{"formula": "HgZn4SSe4", "sg": "R3m", "case": "-1% biaxial strain in the (10-10) plane", "xc": "r2SCAN meta-GGA", "calculated lowest direct bandgap [eV]": 0.709}
{"formula": "AlN", "sg": "Fm-3m", "xc": "B1WC", "calculated lowest direct bandgap [eV]": 7.230, "measured": "AlN (F-43m): smallest direct gap 5.93 eV (film, spectroscopic ellipsometry)"}
{"formula": "NbFeSb", "sg": "F4̄3m, #216", "xc": "GW (G0W0 from HSE06)", "calculated lowest direct bandgap [eV]": 0.883}
{"formula": "ordered MgSe₀.₆Te₀.₄", "sg": "R3m, #160", "xc": "DFT (PBEsol)", "calculated lowest direct bandgap [eV]": 1.588}
{"formula": "stannite-type Cu₂ZnSnSe₄", "case": "uniaxial ε_[110] = -2.4%, ε⊥ = 0", "xc": "HISS", "calculated lowest direct bandgap [eV]": 1.208, "energy relative to the unstrained structure [meV atom⁻¹]": 5.146, "stress along the uniaxial loading direction (positive for tension) [GPa]": -2.972, "measured": "unstrained Cu2ZnSnSe4 (tetragonal, I-4): band gap 1.0 eV"}
{"formula": "ordered Sn₀.₁₂₅Si₀.₈₇₅", "sg": "Cm, #8", "case": "(001) plane strained biaxially by +0.8%", "xc": "optB86b-vdW", "calculated lowest direct bandgap [eV]": 0.562}
{"formula": "stannite-type Cu₂ZnGeSe₄", "case": "(001) plane strained biaxially by +1%", "xc": "HSE06 hybrid DFT", "calculated lowest direct bandgap [eV]": 0.849, "energy relative to the unstrained structure [meV atom⁻¹]": 1.102, "average of the two in-plane principal stresses (tension taken as positive) [GPa]": 0.792, "measured": "unstrained Cu2ZnGeSe4 (I-4): band gap 1.38 eV (powder, diffuse reflectance)"}
{"formula": "CaBi2O6", "sg": "P-31m", "case": "on the lattice of SrBi2O6", "xc": "RS-DDH", "calculated lowest direct bandgap [eV]": 3.185}
{"formula": "CBrN", "sg": "Pmmn, #59", "case": "under 2 GPa", "xc": "HSE06+D3", "calculated lowest direct bandgap [eV]": 6.349}
{"formula": "CsK₄CuO₂Se", "sg": "P4/mmm, #123", "xc": "HISS", "calculated lowest direct bandgap [eV]": 3.132}
{"formula": "Au2HgGeTeSSe2", "sg": "P1", "case": "on the lattice of Ag2HgGeTeSSe2", "xc": "HSE06 hybrid DFT", "remark": "doubtful: this method may have relaxed the cell to another structure than the given one", "calculated lowest direct bandgap [eV]": 1.526}
{"formula": "ordered In₀.₇₅Al₀.₂₅P₀.₅Sb₀.₅", "sg": "Cmm2, #35", "xc": "r2SCANh", "calculated lowest direct bandgap [eV]": 0.841}
{"formula": "SrMg₂TeO₆", "sg": "R3̄, #148", "xc": "DD-r2SCANH", "calculated lowest direct bandgap [eV]": 7.089}
{"formula": "HfRuIrAl", "sg": "F-43m", "xc": "r2SCAN meta-GGA", "calculated lowest direct bandgap [eV]": 0.236}
{"formula": "double perovskite Cs₂NaInBr₆", "xc": "PBEsol+D3(BJ)", "calculated lowest direct bandgap [eV]": 1.805}
{"formula": "Pb3SnS4", "sg": "Amm2", "xc": "HSE06 hybrid DFT", "calculated lowest direct bandgap [eV]": 1.530}